Simulation summary

Crystal; Space group; System; Theory; Remark; Result; experiment
zinc-blende aluminum phosphide; -; +2.4% [001] uniaxial strain; r²SCAN+D4; -; "hole effective mass (harmonic mean over directions) 0.366 mₑ; energy difference ΔE with respect to the unstrained lattice 3.489 meV/atom; uniaxial stress (tension positive) 2.369 GPa"; -
rock-salt calcium sulfide; -; under 1 GPa pressure; r²SCAN; -; hole effective mass (harmonic mean over directions) 0.505 mₑ; -
geikielite (magnesium titanate); -; -; PBEsol; doubtful; hole effective mass (harmonic mean over directions) 2.355 mₑ; -
cadmium diarsenide; I4₁22; under 1.5 GPa pressure; PBE; doubtful: the gap is so narrow that the bands may be inverted; hole effective mass (harmonic mean over directions) 0.178 mₑ; CdAs2 (I4122) at ambient pressure: hole mass = 0.346 m_e (in the basal plane, cyclotron resonance)
K₂PdC₂; P3̄m1; +1.5% strain along the [0001] axis, no transverse cell relaxation; PBE; doubtful; hole effective mass (harmonic mean over directions) 0.785 mₑ; -
3C-silicon carbide; F4̄3m; ε_biax = -3.6% in the (001) plane; GFN1-xTB (tight binding); doubtful; hole effective mass (harmonic mean over directions) 0.756 mₑ; unstrained SiC (3C, F-43m): hole mass = 0.45 m_e
calcium chloride; Fm3̄m; -; optB88-vdW; -; hole effective mass (harmonic mean over directions) 0.937 mₑ; -
wurtzite zinc sulfide; -; under biaxial strain of +3% in the (0001) plane, other dimensions fixed; PBEsol; -; "hole effective mass (harmonic mean over directions) 0.387 mₑ; energy difference ΔE with respect to the unstrained lattice 17.39 meV/atom; average in-plane normal stress (+ tensile, − compressive) 4.926 GPa"; unstrained ZnS (P63mc): hole mass = 0.49 m_e (in the basal plane, top)
MgZnO₂; R3m; -; LAK; doubtful; hole effective mass (harmonic mean over directions) 0.874 mₑ; -
NaNCO; R3m; ε_biax = +1% in the (0001) plane; r²SCAN; -; "hole effective mass (harmonic mean over directions) 2.367 mₑ; energy difference ΔE with respect to the unstrained lattice 0.222 meV/atom; average in-plane normal stress (+ tensile, − compressive) 0.455 GPa"; -
cubic boron arsenide; -; ε_biax = +2.4% in the (111) plane; GFN1-xTB (tight binding); -; "hole effective mass (harmonic mean over directions) 0.222 mₑ; energy difference ΔE with respect to the unstrained lattice 17.56 meV/atom; average in-plane normal stress (+ tensile, − compressive) 8.525 GPa"; -
rock-salt magnesium oxide; -; -; rev-vdW-DF2; -; hole effective mass (harmonic mean over directions) 0.854 mₑ; -
zinc silicon nitride; R3m; -; LDA; -; hole effective mass (harmonic mean over directions) 0.619 mₑ; -
tetragonal rutile tin dioxide; -; under 6 GPa pressure; vdW-DF-cx; -; hole effective mass (harmonic mean over directions) 1.443 mₑ; -
Nb₄FeRu₃Sb₄; P4̄3m; -; PBEsol; doubtful: the gap is so narrow that the bands may be inverted; hole effective mass (harmonic mean over directions) 0.982 mₑ; -
ZnCS₃; R3̄c; -; r²SCAN; -; hole effective mass (harmonic mean over directions) 0.781 mₑ; -